DFT results

Mg2YCo2 (I4/mmm) by MACE-MPA-0 (machine-learned potential) → cell volume per atom 18.8 Å³/atom
Hf<sub>3</sub>Ge<sub>3</sub>N<sub>8</sub> (R-3m), (11-20) biaxial strain, ε = +1.5% by GGA-PBEsol → cell volume per atom 11.8 Å³/atom
FrRbAg<sub>2</sub>Te<sub>2</sub> (P-3m1) by PET-MAD-S 1.6+D3(BJ) (machine-learned potential) → cell volume per atom 35.9 Å³/atom
CaPb<sub>2</sub>F<sub>6</sub> (Immm) by AM05 → cell volume per atom 15.7 Å³/atom
Zr<sub>2</sub>AuAg (Cmmm) by HSE (remark: doubtful: it relaxed to a cell whose proportions differ from the given one's by over 8%) → cell volume per atom 19.7 Å³/atom
WIr<sub>5</sub>Al<sub>4</sub> (P4/mmm) by BEEF-vdW → cell volume per atom 14.1 Å³/atom
RbMgSbCl6 (P312) by r2SCAN-L → cell volume per atom 30.7 Å³/atom
ruthenium sesquisilicide (Ru<sub>2</sub>Si<sub>3</sub>) (P6<sub>3</sub>/mmc) by GGA-PBEsol → cell volume per atom 14.6 Å³/atom [experiment: Ru2Si3 (P-4c2): volume = 13.47 Å³/atom (diffraction)]
ZnGeSe<sub>3</sub> (R-3) by GGA-PBEsol → cell volume per atom 22.2 Å³/atom
K<sub>2</sub>CaIBr<sub>3</sub> (Cm), +1% axial strain in the [010] direction by MS0 → cell volume per atom 36.0 Å³/atom
W<sub>4</sub>Nb<sub>3</sub> (R3m) by r2SCAN+D3(BJ)-ATM+SOC → cell volume per atom 16.5 Å³/atom
VSi<sub>2</sub>I<sub>6</sub> (C2/m) by r2SCAN+rVV10 → cell volume per atom 33.5 Å³/atom